First-principles data

WO2 [R3m], sheet, 1 layer by HSE06@PBE (remark: doubtful: the step to a band edge, which was taken from another method's bands, may not hold here) => EA 4.50 eV
Ga2NAs [Pmn21], (100) surface, 7.1 Å film by r2SCAN => EA 3.90 eV
Janus SnSSe [No. 156], two-dimensional crystal, 2-layer-thick film by r2SCAN+D3(BJ) (remark: doubtful) => EA 5.07 eV
CdHgSSe(112̄0) surface [No. 160], slab thickness = 6.5 Å by PBE => EA 4.45 eV
3C-gallium monophosphide(1 1 0) surface, slab thickness = 5.8 Å by MS2 => EA 5.08 eV; vs observed: electron affinity = 3.74 eV ((110) face, photoemission ionisation energy less the band gap)
In₃PAsSb, slab model of the (100) surface, film thickness ca. 9 Å, Miller indices {100} referred to the underlying tetragonal lattice by HSE06@PBE => EA 3.95 eV
W₃S₄Se₂ [No. 8], two-dimensional crystal, 1L nanosheet by PBE+D3(BJ) (remark: doubtful) => EA 3.85 eV
CdSnS₃(112̄0) surface [No. 148], slab thickness = 9.9 Å by PBEsol => EA 5.15 eV
GaTe (gallium monotelluride), two-dimensional crystal by PBEsol => EA 3.81 eV
Cd2ZnTe3 [I-4m2], (100) surface, 6.8 Å film by PBE => EA 3.75 eV
diamond cubic elemental silicon(1 1 0) surface [No. 227], H-passivated thin film, t = 11.5 Å by HSE06 => EA 3.47 eV
rutile magnesium difluoride(1 0 0) surface, slab thickness = 4.6 Å by PBEsol => EA 2.95 eV
R-Nb2O5 [C2/m], (100) surface, 12.9 Å film by LDA => EA 4.72 eV; vs observed: Nb2O5 (phase not stated): electron affinity = 4.25 eV
beta-trisilicon tetranitride(0001) surface, slab thickness = 7.3 Å by PBE => EA 3.88 eV; vs observed: Si3N4 (amorphous): electron affinity = 2 eV
ordered CdS₀.₅Se₀.₅(112̄0) surface [No. 156], slab thickness = 8.6 Å by HSE06@PBE => EA 4.14 eV
ordered InBr₀.₅I₀.₅(0 1 0) surface [No. 38], slab thickness = 4.6 Å by LDA => EA 3.65 eV